Q: What does HSE06 hybrid DFT give for Ba<sub>4</sub>ZnCd<sub>3</sub>Sn<sub>4</sub> [Imm2, No. 44] (remark: doubtful: the cell and its end members may not have kept one structure)?
A: The energy of mixing from BaZnSn and BaCdSn in the P63/mmc structure is 4.732 meV/atom.

Q: What does EAM (force field) give for CoAl<sub>4</sub> [R-3m, No. 166] (remark: without LO-TO splitting)?
A: The top optical phonon is 292 cm-1.

Q: What does Tersoff (force field) give for ordered Si<sub>0.25</sub>Ge<sub>0.75</sub> [R3m, No. 160] (biaxially strained by -3% in the (0001) plane)?
A: The lowest optical phonon at the zone centre (negative if imaginary) is 84.07 cm⁻¹.

Task: estimate the GFN1-xTB (tight binding) result for AlB<sub>7</sub>N<sub>8</sub> [P3m1, No. 156] (biaxially strained by +1% in the (0001) plane).
Answer: volume 7 Å³/atom

Task: estimate the MS-PBEl result for PtNiAl<sub>2</sub> [I-4m2, No. 119].
Answer: volume 13 Å³/atom

Task: estimate the HSE06+D3(BJ) result for HfTeSe [C2/m] (at 2 GPa).
Answer: theoretical band gap 0.0 eV

Task: estimate the PBEsol+SOC result for D019 Ti<sub>3</sub>Sn.
Answer: density of states within about 0.2 eV of the Fermi level 1.105 states/eV per atom

Q: What does B1WC give for LiVCoAl [F-43m, No. 216]?
A: The volume is 11 Å³/atom.

Task: estimate the HSE06 hybrid DFT result for In<sub>3</sub>Al<sub>2</sub>As<sub>3</sub>Sb<sub>2</sub> [R3m, No. 160].
Answer: energy of formation -0.3 eV/atom

Measurements on Ag2GeS3 (Cmc21) find a volume of 22.06 Å³/atom (diffraction).
Q: What does HSE06 hybrid DFT give for Ag<sub>2</sub>GeS<sub>3</sub> [Cc, No. 9]?
A: The volume is 23 Å³/atom.

Q: What does GGA-PBEsol give for Mg<sub>2</sub>CdS<sub>3</sub> [Cc, No. 9] (remark: without LO-TO splitting)?
A: The top optical phonon is 345 cm-1.

Q: What does SCAN+rVV10 give for orthorhombic Ba2Ir2CoRhB4 [C222, No. 21]?
A: The density of states within about 0.2 eV of the Fermi level is 0.237 states/eV per atom.

Q: What does r2SCAN meta-GGA give for ScInW2O8 [P-3m1] (at 2 GPa)?
A: The mean electronic relative permittivity is 3.581, the long-wavelength refractive index (mean over directions) is 1.892 and the birefringence (extraordinary less ordinary index) is -0.095.

Task: estimate the optPBE-vdW result for ordered AlP<sub>0.5</sub>As<sub>0.5</sub> [P-4m2, No. 115] (uniaxially strained by +2.4% along [001]).
Answer: energy relative to the unstrained cell 3.223 meV/atom and uniaxial stress, positive in tension 2.001 GPa

Q: What does GGA-PBEsol give for Ba<sub>3</sub>SSe<sub>2</sub> [Immm, No. 71]?
A: The bulk modulus is 42 GPa.

Q: What does PET-OMat-S (machine-learned potential) give for NaAlPH [P6<sub>3</sub>mc, No. 186]?
A: The energy of formation is -0.5 eV/atom.

Q: What does r²SCAN+D3(BJ)-ATM give for K6OPo2 [P-3m1]?
A: The hole mass (harmonic mean over directions) is 0.942 m_e.

Task: estimate the r2SCAN meta-GGA result for ordered Pt<sub>4</sub>Sn<sub>0.5</sub>Ge<sub>0.5</sub> [C2/m, No. 12].
Answer: energy of formation -0.2 eV/atom

Q: What does PET-OMAD-S (machine-learned potential) give for antiperovskite Sc3InN [Pm-3m]?
A: The longitudinal speed of sound in a polycrystal is 6.508 km/s, the transverse speed of sound in a polycrystal is 3.980 km/s and the elastic Debye temperature is 506.8 K.

Q: What does HSE06 hybrid DFT give for Al<sub>4</sub>NP<sub>2</sub>Bi [Pmm2, No. 25]?
A: The volume is 19 Å³/atom.

Task: estimate the r²SCAN+rVV10 result for titanium(IV) selenide (TiSe<sub>2</sub>) [P4<sub>2</sub>/mnm, No. 136].
Answer: density of states within about 0.2 eV of the Fermi level 0.143 states/eV per atom

Experimentally, KICl2 (P21/c) has a volume of 33.47 Å³/atom (diffraction).
Task: estimate the r²SCAN+SOC result for potassium iododichloride (KICl<sub>2</sub>) [P6<sub>3</sub>/mmc, No. 194].
Answer: volume 42 Å³/atom

Task: estimate the GGA-PBEsol result for ScIn<sub>2</sub>AlN<sub>4</sub> [Amm2, No. 38].
Answer: bulk modulus 150 GPa

Q: What does HSE06 hybrid DFT give for In<sub>2</sub>Ga<sub>3</sub>BSb<sub>6</sub> [Pmm2, No. 25] (remark: doubtful: it includes the strain energy of another functional's geometry)?
A: The energy of formation is 0.0 eV/atom.